Task: estimate the HSE06+D3 result for In(OH)₂F [Pmn2₁].
Answer: computed E_g^dir 4.92 eV, computed band gap including spin-orbit coupling 4.88 eV, ρ 4.48 g/cm3 and energy relative to competing phases 27 meV/atom

Q: What does HSE give for KO2 [Immm]?
A: The computed E_g^dir is 2.30 eV.

Task: estimate the HSE result for Ba₈B₁₂S₇ [P4/mmm].
Answer: computed E_g^dir 0.83 eV

Q: What does r²SCAN give for rocksaline MgWN₂?
A: The computed E_g^dir is 1.88 eV.

Task: estimate the HSE result for Mg₃CdO₄ [I4/mmm].
Answer: computed E_g^dir 4.70 eV and computed band gap including spin-orbit coupling 2.79 eV

Q: What does HSE give for Mg₄Mo₆O₁₅ [Fmm2]?
A: The computed E_g^dir is 2.70 eV.

Task: estimate the HSE result for ZrSnO3 [R-3].
Answer: computed E_g^dir 4.05 eV and computed band gap including spin-orbit coupling 3.14 eV

Q: What does HSE give for Ge₂SeS [R3m]?
A: The computed E_g^dir is 0.88 eV, the computed band gap including spin-orbit coupling is 0.60 eV, the ρ is 4.74 g/cm3 and the energy relative to competing phases is 117 meV/atom.
Measurements on Ge2SeS (alloy, Pnma) find a smallest direct gap of 1.38 eV (polarised absorption and photoreflectance) and a band gap of 1.38 eV (polarised absorption and photoreflectance).

Q: What does HSE give for Rb₂Cu₂ZnSeS₂ [Pnma]?
A: The computed E_g^dir is 2.23 eV.

Task: estimate the HSE result for NaY₂OF₅ [P3m1].
Answer: computed E_g^dir 7.71 eV

Q: What does HSE give for CdZnBe2Te4 [I-4]?
A: The computed E_g^dir is 2.86 eV and the computed band gap including spin-orbit coupling is 2.50 eV.

Task: estimate the HSE result for NaV₂Mo₂O₈(AsO₄) [P1̄].
Answer: computed E_g^dir 2.70 eV and computed band gap including spin-orbit coupling 2.68 eV